Computed values

DFT (PBEsol) run on TiWCuAl in F-43m finished: average volume per atom = 14 Å³/atom
DFT (PBEsol) run on ordered Cd0.5Zn0.5S in P3m1 finished: Θ_D (elastic) = 267.8 K
DFT (PBEsol) run on TiAgCuAl in P4mm finished: Θ_D (elastic) = 372.9 K
DFT (PBEsol) run on CsCl-type MgPd finished: volumetric mass density = 6.999 g cm⁻³, mean nearest-neighbour distance = 2.721 Å, a-axis lattice constant = 3.142 Å, mean Mg-site bond distance (CN = 8) = 2.721 Å [experiment: a = 3.16 Å (diffraction)]
DFT (PBE) run on antifluorite Mg2Si, under uniaxial strain of -2.4% in the [111] direction finished: strain energy per atom = 4.536 meV/atom, σ (uniaxial, tension positive) = -2.863 GPa
DFT (PBE) run on Zr2Si in I4/mcm finished: average volume per atom = 19 Å³/atom [experiment: volume = 19.29 Å³/atom (diffraction)]
MACE-MPA-0 (machine-learned potential) run on AuIn2Sn in P-6m2 finished: wavenumber of the lowest-lying optical phonon at the Brillouin zone centre (negative if imaginary) = 10.81 cm⁻¹
PET-OMAD-S (machine-learned potential) run on ordered AlP0.5As0.5 in P-4m2 finished: G_Hill = 38.52 GPa, E_Hill = 98.88 GPa, elastic stiffness constant C11 = 137.0 GPa, elastic stiffness constant C12 = 33.91 GPa, elastic stiffness constant C13 = 58.68 GPa, elastic stiffness constant C33 = 108.2 GPa
PET-OMAD-S (machine-learned potential) run on Os2RuTi3 in P-3m1 finished: enthalpy of formation = -0.7 eV/atom
DFT (PBEsol) run on face-centered cubic Ag, -3% equibiaxial strain in (001) finished: phonon-limited basal-plane resistivity at 300 K = 1.570 μΩ·cm, c-axis ρ_e-ph at 300 K = 1.597 μΩ·cm, dimensionless electron–phonon coupling λ_el-ph = 0.119, mean free path of electrons at 300 K = 54.25 nm [experiment: unstrained Ag (Fm-3m): resistivity = 1.62 μΩ cm (300 K, conductivity), electron–phonon coupling constant = 0.13 (recommended thermodynamic lambda); unstrained Ag (cubic, Fm-3m): resistivity = 1.59 μΩ cm (293 K)]
DFT-LDA run on rock-salt PbTe in Fm-3m, at p = 2 GPa finished: average volume per atom = 31 Å³/atom [experiment: PbTe (Fm-3m) at ambient pressure: volume = 29.18 Å³/atom (diffraction)]
DFT (r2SCAN) run on Ag3Ni in P-6m2 finished: density of electronic states g(E) within roughly 0.2 eV on either side of the Fermi level = 0.509 states/eV per atom, mean Fermi speed = 6.201 10⁵ m/s, spin polarization near the Fermi level = -40.65 %, direction-averaged ω_p = 6.894 eV, in-plane Drude plasma frequency = 7.143 eV, ħω_p,c = 6.367 eV
DFT-LDA run on NaBiSe2 in R-3m finished: electron effective mass m* = 0.16 mₑ
DFT (r2SCAN) run on CsCl-type AlRh, at p = 1.5 GPa (remark: without LO-TO splitting) finished: ω_max(Γ) = 297 cm⁻¹
DFT (PBEsol) run on NiSe2 in Pa-3 finished: average volume per atom = 17 Å³/atom [experiment: volume = 17.65 Å³/atom (diffraction)]
DFT (r2SCAN) run on TiMoC in I41md finished: average volume per atom = 13 Å³/atom
DFT (PBEsol) run on Nb2CN in P-6m2, lattice fixed to that of Zr2CN finished: mean nearest-neighbour distance = 2.270 Å, mean Nb-site bond distance (CN = 6) = 2.309 Å
HSEsol run on TiSi2C3 in I-4m2, +3% equibiaxial strain in (001) finished: calculated minimum direct band gap = 1.667 eV
DFT (PBEsol) run on V in Im-3m finished: a-axis lattice constant = 2.960 Å, volumetric mass density = 6.525 g cm⁻³, mean nearest-neighbour distance = 2.563 Å, average distance d_avg from V to the 8 nearest atoms = 2.563 Å [experiment: a = 3.028 Å (cI2), density = 6.022 g/cm³ (cubic, 298 K)]
DFT (PBE) run on ZnCdSSe in R3m finished: average volume per atom = 25 Å³/atom
DFT (PBE) run on Al2CuNi in P4/mmm finished: enthalpy of formation = -0.4 eV/atom
DFT (PBE) run on ordered Hg0.5Zn0.5S in P3m1 finished: wavenumber of the lowest-lying optical phonon at the Brillouin zone centre (negative if imaginary) = 40.21 cm⁻¹
WC run on fluorite-type Ga2Pt in Fm-3m finished: average volume per atom = 18 Å³/atom [experiment: volume = 17.21 Å³/atom (diffraction)]
DFT (r2SCAN) run on Cu5Ca in P6/mmm, lattice fixed to that of SrCu5 finished: density of electronic states g(E) within roughly 0.2 eV on either side of the Fermi level = 0.381 states/eV per atom